Calculations on P_O (1-fold site) in trigonal W₂InRbO₈ (space group #164) (12.5% P doping) with DFT-HSE06 yield a calculated widest gap near the Fermi level of 2.546 eV, a calculated gap between filled and empty levels of 0.000 eV, a net spin moment of the cell of 1 μB and a largest spin moment on one atom of 0.366 μB. Calculations on S_Se in tetragonal Mn₂Sr₂OSe₂F₂ (space group #139) (1 in every 8 substituted) with DFT-HSE06 yield a calculated widest gap near the Fermi level of 2.766 eV, a calculated gap between filled and empty levels of 2.766 eV, a net spin moment of the cell of 0.000 μB and a largest spin moment on one atom of 4.246 μB. With r²SCAN50, we obtain for trigonal PbB₂O₃F₂ (space group #157) a calculated widest gap near the Fermi level of 9.913 eV and a calculated gap between filled and empty levels of 9.913 eV. Calculations on Si substituting for Ga in InGaS3 (space group P61) (1 in 6) with DFT-HSE06 yield a calculated widest gap near the Fermi level of 2.551 eV and a calculated gap between filled and empty levels of 0.000 eV. Experiment gives undoped InGaS3 (P61) a band gap of 2.73 eV (imaging spectroscopic ellipsometry). Calculations on AgInTe2 (space group P-4m2) with N12-SX yield a calculated widest gap near the Fermi level of 0.669 eV and a calculated gap between filled and empty levels of 0.669 eV. In experiments on AgInTe2 (I-42d), the band gap is 1.0 eV (approximate). With DFT-HSE06, we obtain for monoclinic AlCa₂GeP (space group #11) a calculated widest gap near the Fermi level of 0.521 eV and a calculated gap between filled and empty levels of 0.521 eV. With DFT-HSE06, we obtain for Ti_Sc (site 2 of 2) in monoclinic AlIn₂Sc₄N₇ (space group #12) (1 in every 8 substituted) a calculated widest gap near the Fermi level of 1.523 eV and a calculated gap between filled and empty levels of 0.000 eV. Calculations on trigonal Ga₃P₂As (space group #156) with PBEsol+D3(BJ) yield a calculated widest gap near the Fermi level of 0.862 eV and a calculated gap between filled and empty levels of 0.862 eV. With DFT-HSE06, we obtain for In_Tl (site 1 of 2) in monoclinic Tl₂NaKBr₄ (space group #10) (1 in every 8 substituted) a calculated widest gap near the Fermi level of 3.744 eV and a calculated gap between filled and empty levels of 3.744 eV. With DFT-HSE06, we obtain for tetragonal Zn₂HgBeTe₄ (space group #82) a calculated widest gap near the Fermi level of 1.983 eV and a calculated gap between filled and empty levels of 1.983 eV. With DFT (LDA), we obtain for Pd_Hg in cinnabar-type HgO (1 in every 12 substituted) a calculated widest gap near the Fermi level of 0.369 eV and a calculated gap between filled and empty levels of 0.369 eV. As measured, undoped HgO (Pnma) has a band gap of 2.19 eV (powder, photoconductivity). With DFT-HSE06, we obtain for rhombohedral RaB₂SnO₆ (space group #148) a calculated widest gap near the Fermi level of 5.501 eV and a calculated gap between filled and empty levels of 5.501 eV. Calculations on monoclinic Al₁₁SiAs₄Sb₈ (space group #8) with DFT-HSE06 yield a calculated widest gap near the Fermi level of 0.455 eV and a calculated gap between filled and empty levels of 0.000 eV. Calculations on a neutral Cl-on-S antisite in a sheet of AlSCl (36-atom cell) with HSEsol yield a calculated widest gap near the Fermi level of 3.976 eV and a largest spin moment on one atom of 0.032 μB. With DFT-PBEsol, we obtain for v_Pb[0] (site 5 of 7) in monoclinic Pb₇SSe₅Te (space group #8) (42 atoms/cell) a calculated widest gap near the Fermi level of 0.399 eV and a calculated gap between filled and empty levels of 0.000 eV. With DFT-r2SCAN, we obtain for S_Br (next to 1 Mn) in tetragonal MnRb₂Br₄ (space group #139) (1 in every 16 substituted) a calculated widest gap near the Fermi level of 1.787 eV and a calculated gap between filled and empty levels of 0.626 eV.